ordered Ga₀.₂Al₀.₈P [I-4, tetragonal] (+1% isotropic strain within the (110) plane) was studied in DD-PBE0, where its calculated minimum direct energy gap equals 2.684 eV.
Within DFT-r2SCAN, BiSbO4 [I41/a] is found to have a conduction-band effective mass of 0.72 m_0.
InTe [Pnnm, orthorhombic] was studied in PET-MAD-S 1.6 (machine-learned potential) (remark: doubtful: it relaxed to a cell whose proportions differ from the given one's by over 8%), where its average volume per atom equals 32.8 A^3/atom. In experiments on InTe (Fm-3m), the volume is 29.22 Å³/atom (diffraction).
Within DFT-HSE06, MgCd₂S₂Se [I-4m2, tetragonal] is found to have a calculated VBM–CBM gap of 2.40 eV.
Within DFT-r2SCAN, RhCu3 [P-6m2] is found to have a ρ0λ within the basal plane of 5.912 10⁻¹⁶ Ω m² and a ρ0λ along c of 11.13 10⁻¹⁶ Ω m².
ordered Mg₀.₆Zn₀.₄ [P-3m1, trigonal] was studied in PET-MAD-S 1.6 (machine-learned potential), where its average volume per atom equals 19.6 A^3/atom.
ordered RbZnAs₀.₅Sb₀.₅ [P-6m2, hexagonal] (keeping the K₂Zn₂AsSb lattice) was studied in PBE0, where its calculated minimum direct energy gap equals 1.153 eV.
Within DFT-r2SCAN, CoCu₇ [Fm-3m, cubic] (remark: not the ground state; doubtful) is found to have a longitudinal wave speed cL in a polycrystal of 5.173 km/s, a S-wave velocity of the polycrystalline material of 2.616 km/s and a Debye temperature from elastic constants of 386.7 K.
Within PBEsol+DMFT, FeB₂ [Pnma, orthorhombic] (P = 20 GPa) is found to have a max. long-lived d moment (PM state) of 0.058 Bohr magnetons and a maximum instantaneous local moment of a d shell of 1.627 Bohr magnetons.
wurtzite InP [P63mc] (-2.4% uniaxial strain along [11-20]) was studied in DFT-r2SCAN, where its average volume per atom equals 25.5 A^3/atom. When unstrained InP (F-43m) is measured, the volume is 25.41 Å³/atom (diffraction).
ordered Hg₀.₂Zn₀.₈Te [I-4m2, tetragonal] was studied in DFT-PBEsol, where its E_form equals -0.34 eV atom⁻¹.
Within optB86b-vdW, Rb₂NaAgTiSe₄ [C222, orthorhombic] is found to have a calculated minimum direct energy gap of 1.395 eV.
ordered NbGa₀.₅Al₁.₅ [R-3m, rhombohedral] (P = 9 GPa) was studied in DFT (LDA), where its density of states N(E) averaged over approximately EF ± 0.2 eV equals 0.522 states/eV per atom.
Cd₃SbCl₃ [Pm, monoclinic] was studied in DFT-PBEsol, where its average volume per atom equals 33.5 A^3/atom.
HfSe₂I₂ [C2/m, monoclinic] was studied in rVV10, where its conduction-band effective mass equals 0.62 m_0.
Within HSE06+D3(BJ), Sc₃AsS₂Se₄ [Cm, monoclinic] (uniaxial strain ε = +2.25% along [010]) is found to have a lowest q = 0 optical phonon frequency ν_opt (minus sign if imaginary) of 69.30 cm⁻¹.
NbNi₂Cu [I4/mmm, tetragonal] was studied in DFT-PBEsol, where its bulk elastic modulus equals 216 GPa.
Within r2SCAN+rVV10+SOC, CdHg2ZnTe4 [P-4m2] (+2% biaxial strain in the (110) plane) is found to have a strain energy Es of 3.453 meV per atom and a direction-averaged in-plane stress σip (positive for tension) of 0.822 GPa.
Within DFT-HSE06, Sc₂HfCu [P4/mmm, tetragonal] (uniaxial strain ε = -0.5% along [001]) (remark: without LO-TO splitting) is found to have a maximum zone-center phonon frequency (no LO-TO splitting) of 182 cm⁻¹.
Within r2SCAN50, AgAlS2 [R-3m] (-1.2% uniaxial strain along [1-100]) is found to have a calculated VBM–CBM gap of 5.05 eV. Experimentally, unstrained AgAlS2 (chalcopyrite, I-42d) has a band gap of 3.13 eV.
Within DFT-PBEsol, CrNi₅ [Cmmm, orthorhombic] is found to have a net magnetic moment μ of 0.22 Bohr magnetons per atom.
Within DFT-PBEsol, ordered K₀.₅Na₀.₅AgC₂N₂ [P2/m, monoclinic] is found to have a shortest Ag–neighbor distance in the first coordination shell of 2.005 Å and a longest center-to-vertex distance in the Ag coordination polyhedron of 2.011 Å.
Within PET-OMat-S (machine-learned potential), CaAl₂Ge₂O₈ [P-3, trigonal] is found to have a lowest q = 0 optical phonon frequency ν_opt (minus sign if imaginary) of 94.79 cm⁻¹, a κl,avg (300 K) of 5.593 W m⁻¹ K⁻¹, a phonon thermal conductivity κph in the plane normal to c at 300 K of 6.239 W m⁻¹ K⁻¹, a lattice contribution to the c-axis thermal conductivity at 300 K of 4.302 W m⁻¹ K⁻¹ and a lattice thermal conductivity (κxx + κyy + κzz)/3 at 300 K with one isotope per element of 5.638 W m⁻¹ K⁻¹.
Within DFT-PBEsol, Mg2SSe [I-42d] is found to have a calculated VBM–CBM gap of 2.83 eV.